Computed values

Calculations on Cu3BeI5 in C222 with r²SCAN+rVV10 yield a calculated electronic band gap of 2.4 eV.
Calculations on Na₂C₂O₄ in P1̄ with an optimally tuned hybrid yield a calculated electronic band gap of 7.7 eV.
Calculations on Be₄In₃Al₅S₁₆ in R3̄m with DD-RSH-CAM with spin-orbit coupling yield a calculated electronic band gap of 2.8 eV.
Calculations on LiZnVO₄ in Imma with HSE06 yield a calculated electronic band gap of 4.3 eV.
With r²SCAN, we obtain for PdPtGe in P4/nmm a calculated electronic band gap of 0.0 eV.
With r²SCAN, we obtain for Na2CdS2 in I41/acd a calculated electronic band gap of 0.1 eV.
Calculations on PaO₂F in P3m1 with HSE06 yield a calculated electronic band gap of 4.8 eV.
Calculations on double perovskite LiSr₂ReO₆ in I4/m with r²SCAN yield a calculated electronic band gap of 2.3 eV.
Calculations on Y₂RuZn₃ in R3̄m with r²SCAN yield a calculated electronic band gap of 0.0 eV.
Calculations on molybdomenite (PbSeO₃) with DD-r²SCANH with spin-orbit coupling yield a calculated electronic band gap of 4.7 eV. When it is measured, the band gap is 3.17 eV.
Calculations on RbAu₃Se₂ in P6₃/mmc with HSEsol yield a calculated electronic band gap of 1.6 eV.
Calculations on NaY(CO₃)₂ in R3̄c with an optimally tuned hybrid with spin-orbit coupling yield a calculated electronic band gap of 8.6 eV.
Calculations on LiMgCl₃ in C2/m with r²SCAN0 yield a calculated electronic band gap of 8.3 eV.
With HSE06, we obtain for HgIBr in P2₁2₁2₁ a calculated electronic band gap of 2.9 eV. In the lab, HgIBr (alloy, Cmc21) shows a band gap of 2.7 eV (approximate absorption edge from UV-vis diffuse reflectance).
With PBE, we obtain for BaSrMg₂Ge₂ in Pmn2₁ a calculated electronic band gap of 0.0 eV.
With HSE06, we obtain for Tl2Ag3InTe4 in Pmc21 a calculated electronic band gap of 0.6 eV.